Q: What does DFT (PBEsol) give for ZnAc2O4 (space group No. 139) (-1% isotropic strain within the (001) plane)?
A: The hole mass (harmonic mean over directions) is 0.675 m_e, the energy relative to the unstrained cell is 2.496 meV/atom and the mean in-plane stress, positive in tension is -2.622 GPa.

Task: estimate the r2SCAN meta-GGA result for ScBiO3 (space group No. 9) ([001] axis strained uniaxially by +1.5%) (remark: doubtful).
Answer: hole mass (harmonic mean over directions) 1.878 m_e

Q: What does r²SCAN+D3(BJ) give for CdClI (space group P21/m) (+3.6% uniaxial strain along [001]) (remark: doubtful)?
A: The hole mass (harmonic mean over directions) is 0.689 m_e.

Task: estimate the PBEsol+D3(BJ) result for cubic ZnTe.
Answer: hole mass (harmonic mean over directions) 0.193 m_e
As measured, it has a hole mass of 0.68 m_e (zincblende, 300 K).

Q: What does AM05 give for Ag3CuS2 (space group I41/a) (remark: doubtful)?
A: The hole mass (harmonic mean over directions) is 0.683 m_e.

Q: What does mBJ give for YbNbO4 (space group No. 141) (remark: 4f levels left out)?
A: The hole mass (harmonic mean over directions) is 1.797 m_e.

Q: What does OFR2 give for LiNCO (space group No. 160) (remark: doubtful)?
A: The hole mass (harmonic mean over directions) is 1.990 m_e.

Q: What does TM give for HfSnPtSe6 (space group No. 146)?
A: The hole mass (harmonic mean over directions) is 0.491 m_e.

Q: What does r2SCAN meta-GGA give for Cu2GeSSe2 (space group No. 36) (remark: doubtful)?
A: The hole mass (harmonic mean over directions) is 1.056 m_e.

Q: What does r2SCAN meta-GGA give for orthorhombic CsPbBr3 (space group Pnma) (-1.5% biaxial strain in the (010) plane, other dimensions held)?
A: The hole mass (harmonic mean over directions) is 1.447 m_e, the energy relative to the unstrained cell is 2.150 meV/atom and the mean in-plane stress, positive in tension is -0.555 GPa.
As measured, unstrained CsPbBr3 (Pnma) has a hole mass of 0.24 m_e (single crystal, angle-resolved photoelectron spectroscopy).

Task: estimate the DFT-LDA result for SbNO (space group No. 24) ([001] axis strained uniaxially by -1.5%).
Answer: hole mass (harmonic mean over directions) 1.978 m_e, energy relative to the unstrained cell 0.140 meV/atom and uniaxial stress, positive in tension -0.157 GPa

Q: What does DFT (PBEsol) give for CsGaTe2 (space group No. 40)?
A: The hole mass (harmonic mean over directions) is 0.571 m_e.